Crystal & Symmetry & Method & Result & experiment \\
\hline
orthorhombic MnSeO$_{3}$ (manganese(II) selenite) & Pnma & r2SCAN+U & maximum atomic magnetic moment μ$_{max}$ 4.27 μ_B; saturation magnetization 0.00 T; energy of the lowest non-ferromagnetic order relative to the ferromagnetic state -14 meV per magnetic atom & ordered moment 4.64 μB (perovskite, for Mn, 2.6 K, neutron powder diffraction) \\
tetragonal Mg$_{2}$SiO$_{4}$ (dimagnesium silicate) & I$\bar{4}$2d & r²SCAN & bulk modulus K 59 GPa & Mg2SiO4 (Pnma): bulk modulus 128.8 GPa (ultrasonic) \\